Calculated properties

formula & space group & functional & result & expt. \\
\hline
Ti5SiSb2 & Cmcm, no. 63 & DFT-r2SCAN & shear modulus 55 GPa; Young's modulus E 143 GPa & - \\
AlFe & P4/mmm, no. 123 & DFT-r2SCAN & mean atomic volume 12.6 Å^3/atom & AlFe (Pm-3m): volume 12.32 Å³/atom (diffraction) \\